Simulation summary

AK13 gives ordered Mg0.5Hg0.5S (R-3m) an effective mass of electrons of 0.39 m0.

PET-OMat-S (machine-learned potential) predicts that cobalt monoboride (Cmcm) has a minimum optical phonon frequency ω_min at the Γ point (imaginary modes negative) of 184.8 cm⁻¹.

DFT-HSE06 gives Zn2SSe (P-4m2) (at 1.5 GPa) (remark: without LO-TO splitting) a highest phonon wavenumber at q = 0 (without LO–TO splitting) of 324 cm⁻¹.

PET-MAD-S 1.6 (machine-learned potential) predicts that 15R-zinc monosulfide (R3m) ((0001)-plane biaxial strain: +4.5%) (remark: doubtful: a label or description may not fit the structure that was computed) has an average lattice thermal conductivity at room temperature of 16.14 W m⁻¹ K⁻¹, a basal-plane (⊥ c) lattice thermal conductivity at room temperature of 17.00 W m⁻¹ K⁻¹, a κ_ph ∥ c at room temperature of 14.42 W m⁻¹ K⁻¹ and a directionally averaged lattice thermal conductivity at room temperature without isotope scattering of 16.80 W m⁻¹ K⁻¹. When unstrained ZnS (F-43m) is measured, the thermal conductivity is 27 W/(m K) (300 K). When unstrained ZnS (wurtzite, P63mc) is measured, the thermal conductivity is 27 W/(m K) (in the basal plane).

DFT-PBEsol predicts that ordered Hf0.5Zr0.5PS (Imm2) has a bulk elastic modulus of 128 GPa.

PET-OMat-S (machine-learned potential) predicts that NiIr2La2 (Immm) ((001)-plane biaxial strain: +4.5%) has a ΔE vs. the undeformed cell of 47.56 meV/atom and a mean biaxial stress (tension positive) of 7.430 GPa.

DFT-PBEsol gives GaTaO4 (Cmmm) (+3% uniaxial strain along [100]) a calculated bandgap energy of 1.83 eV. When unstrained GaTaO4 (P2/c) is measured, the band gap is 4.61 eV (powder, diffuse reflectance).

DFT-r2SCAN gives RbBr3 (P-1) a ΔH_f of -1.17 eV atom⁻¹. As measured, RbBr3 (Pnma) has a formation enthalpy of -100 kcal/mol (298 K).